r2SCAN meta-GGA run on orthorhombic perovskite KNbO₃ (remark: without LO-TO splitting) finished: highest phonon wavenumber at q = 0 (without LO–TO splitting) = 603 cm⁻¹; vs measured: highest zone-centre phonon = 600 cm⁻¹ (orthorhombic perovskite, ceramic, 300 K, Raman)
HISS run on Ta2Ti3Ir in R-3m finished: density of states within about 0.4 eV of the Fermi energy = 0.459 states/eV per atom
HSE06 hybrid DFT run on In₄AlSb₅ in I4̄m2, shear strain of +0.75% between the [110] and [001] directions finished: computed lowest direct band-gap energy E_dir = 0.596 eV
r2SCAN meta-GGA run on AgIn₂ in Fm3̄m finished: ΔHf = -0.06 eV per atom
TPSS run on MgHgSe2 in Pmn21 finished: volume = 26.3 A^3/atom
HISS run on MoAl in Pmma finished: computed band gap = 0.00 eV
PET-OMat-S (machine-learned potential) run on Ni₂AuIn₂ in P3m1 finished: volume = 17.4 A^3/atom
HISS run on Hg₄S₂SeTe in Cm finished: computed band gap = 0.26 eV
AM05 run on L12 CrNi₃ finished: density of states within about 0.2 eV of the Fermi energy = 1.123 states/eV per atom, mean Fermi velocity ⟨vF⟩ = 2.075 10⁵ m/s, spin polarization near the Fermi level = 82.03 %, max. atomic spin moment ms = 2.047 Bohr magnetons
DFT (PBEsol) run on Ni₅PtRh₂ in I4/mmm finished: density of states within about 0.4 eV of the Fermi energy = 1.666 states/eV per atom, spin polarization near the Fermi level = -24.75 %, largest normal-mode wavenumber at the simulation cell's Brillouin-zone center = 294.8 cm⁻¹, max. atomic spin moment ms = 0.770 Bohr magnetons
r2SCAN meta-GGA run on BaCu₂O₂ in I4₁/amd, shear strain of +4.5% between the [001] and [100] directions finished: εs = 14.7
HSE06 hybrid DFT run on MnPt₃O₆ in Cmmm (remark: not the ground state) finished: ΔHf = -0.86 eV per atom